{"compound": "MnFe3O4", "space_group": "P-1", "system": "temperature: 300", "method": "self-consistent phonons (a learned potential corrected by r2SCAN+U, on DFT's structure as the potential relaxed it when warm)", "lowest static mode frequency ω_min of the superlattice at 300 K, calculated by SCPH using an interatomic potential corrected to r²SCAN+U [cm-1]": -61, "static frequency of the softest cell-doubling phonon at 300 K (SCPH, r2SCAN+U-corrected potential) [cm-1]": -61, "static phonon frequency ω of the lowest-lying optical Γ mode at 300 K via SCPH with an r2SCAN+U-corrected ML force field [cm-1]": 127, "static frequency of the lowest zone-center optical phonon, if polar, at 300 K (SCPH, r2SCAN+U-corrected potential) [cm-1]": 127, "degree of anharmonicity σ at 300 K (SCPH, potential corrected to r2SCAN+U)": 0.34, "V(300 K) from SCPH with an r2SCAN+U-corrected interatomic potential [Å³ per atom]": 10.58}
{"compound": "CuO", "space_group": "P-1", "system": "temperature: 300", "experiment": "CuO (C2/c): volume 10.13 Å³/atom (diffraction)", "method": "self-consistent phonons (a learned potential corrected by r2SCAN+U, on DFT's structure as the potential relaxed it when warm)", "lowest static mode frequency ω_min of the superlattice at 300 K, calculated by SCPH using an interatomic potential corrected to r²SCAN+U [cm-1]": 54, "static frequency of the softest cell-doubling phonon at 300 K (SCPH, r2SCAN+U-corrected potential) [cm-1]": 54, "static phonon frequency ω of the lowest-lying optical Γ mode at 300 K via SCPH with an r2SCAN+U-corrected ML force field [cm-1]": 71, "static frequency of the lowest zone-center optical phonon, if polar, at 300 K (SCPH, r2SCAN+U-corrected potential) [cm-1]": 71, "anharmonicity measure σ at 300 K including zero-point motion (SCPH, r2SCAN+U-corrected potential)": 0.22, "V(300 K) from SCPH with an r2SCAN+U-corrected interatomic potential [Å³ per atom]": 10.13}